CsCl-type cesium iodide in No. 221; r2SCAN+rVV10 (remark: without LO-TO splitting); top optical phonon: 66 cm⁻¹ [observed: highest zone-centre phonon = 63.71 cm⁻¹ (measured phonon dispersion)]
lithium hexafluorozirconate in No. 162; HSE06+D3 (remark: without LO-TO splitting); top optical phonon: 592 cm⁻¹
TbPO4 in I41/amd; HSE06+D3 (remark: without LO-TO splitting); top optical phonon: 1089 cm⁻¹ [observed: highest zone-centre phonon = 1048 cm⁻¹ (295 K, micro-Raman)]
tantalum(V) nitride in No. 63; SCAN (remark: without LO-TO splitting); top optical phonon: 901 cm⁻¹ [observed: Ta3N5 (orthorhombic Ta3N5, Cmcm): highest zone-centre phonon = 910 cm⁻¹ (film, 300 K, Raman spectroscopy)]
double perovskite barium magnesium tungstate in No. 225; revPBE+D3 (remark: without LO-TO splitting); top optical phonon: 796 cm⁻¹ [observed: highest zone-centre phonon = 812 cm⁻¹ (powder, Raman)]
honeycomb lithium iridate; RPBE (remark: without LO-TO splitting); top optical phonon: 634 cm⁻¹ [observed: highest zone-centre phonon = 640 cm⁻¹ (powder, micro-Raman)]
HT-lithium cobaltate; vdW-DF2 (remark: without LO-TO splitting); top optical phonon: 550 cm⁻¹ [observed: highest zone-centre phonon = 594 cm⁻¹ (powder, Raman mapping)]
cubic strontium fluoride; DFT (PBEsol) (remark: without LO-TO splitting); top optical phonon: 283 cm⁻¹ [observed: highest zone-centre phonon = 383 cm⁻¹ (fluorite, 300 K)]
zinc-blende gallium antimonide in No. 216; OFR2 (remark: without LO-TO splitting); top optical phonon: 226 cm⁻¹ [observed: highest zone-centre phonon = 226 cm⁻¹ (by Raman scattering, on a bulk sample)]
3R-copper indium oxide; PET-OMAD, harmonic, on a structure that the potential relaxed and DFT didn't (remark: without LO-TO splitting); top optical phonon: 651 cm⁻¹ [observed: highest zone-centre phonon = 678 cm⁻¹ (3-layer polytype, powder, Raman)]
B2 cesium chloride; r2SCAN-L (remark: without LO-TO splitting); top optical phonon: 97 cm⁻¹ [observed: CsCl (Pm-3m): highest zone-centre phonon = 101 cm⁻¹ (film, far-infrared transmission)]
CsCl-type cesium bromide; revTPSS (remark: without LO-TO splitting); top optical phonon: 64 cm⁻¹ [observed: highest zone-centre phonon = 76.39 cm⁻¹ (measured phonon dispersion)]
calcium fluoride in No. 225; DFT (LDA) (remark: without LO-TO splitting); top optical phonon: 339 cm⁻¹ [observed: highest zone-centre phonon = 320 cm⁻¹ (fluorite, Raman spectroscopy)]
wurtzite CdS in P63mc; AM05 (remark: without LO-TO splitting); top optical phonon: 291 cm⁻¹ [observed: CdS (F-43m): highest zone-centre phonon = 246 cm⁻¹ (film, 4.1 nm, 100 K, in situ resonant Raman)]
cubic perovskite potassium magnesium trifluoride; PBE0 (remark: without LO-TO splitting); top optical phonon: 445 cm⁻¹ [observed: highest zone-centre phonon = 456.7 cm⁻¹ (single crystal, infrared reflectivity at room temperature)]
tellurobismuthite (bismuth(III) telluride); DFT (PBEsol) (remark: without LO-TO splitting); top optical phonon: 139 cm⁻¹ [observed: highest zone-centre phonon = 134 cm⁻¹ (single crystal, 298 K, A1g Raman mode, bulk, Raman spectroscopy)]